Simulation summary

When the mercury zinc telluride HgZn5Te6 (Cm) (biaxial ε_∥ = -3%, (100) plane) is calculated with r2SCAN, the hole mass (harmonic mean over directions) is 0.226 m_e, the energy relative to the unstrained cell is 17.80 meV/atom and the mean in-plane stress, positive in tension is -3.276 GPa.
When KCdSb (P4/nmm) (+3% biaxial strain in the (001) plane) is calculated with r2SCAN (remark: doubtful), the energy relative to the unstrained cell is 6.292 meV/atom.
When the mercury zinc selenide HgZnSe2 (P3m1) is calculated with PET-MAD-S 1.6 (machine-learned potential), the formation energy is -0.53 eV per atom.
When SnGeSe2 (Pmc21) (+0.5% biaxial strain in the (001) plane) is calculated with rev-vdW-DF2, the lattice constant a is 4.052 Å, the lattice constant b is 4.468 Å, the lattice constant c is 11.31 Å, the density is 5.663 g/cm³, the mean distance to the nearest neighbour is 2.638 Å and the shortest distance from Sn to its first shell of neighbours is 2.805 Å.
We ran rev-vdW-DF2 on Ge2SbGaTe5 (P3m1) (biaxial ε_∥ = +1%, (0001) plane) and found that its strain normal to the (0001) plane is -1.163 %.
We ran B3LYP on YTlOSe (Pmm2) (+1.6% biaxial strain in the (010) plane) and found that its computed band gap is 1.63 eV.
In experiments on Mn2Sb (P4/nmm), the saturation moment per atom is 0.553 μB (polycrystal, SQUID magnetometry). When tetragonal dimanganese antimonide is calculated with PBE, the net magnetic moment is 0.00 μB per atom.
We ran PBE on Si3Ge2Sn (Imm2) (biaxial ε_∥ = +0.5%, (001) plane) and found that its volume is 24.0 Å³ per atom.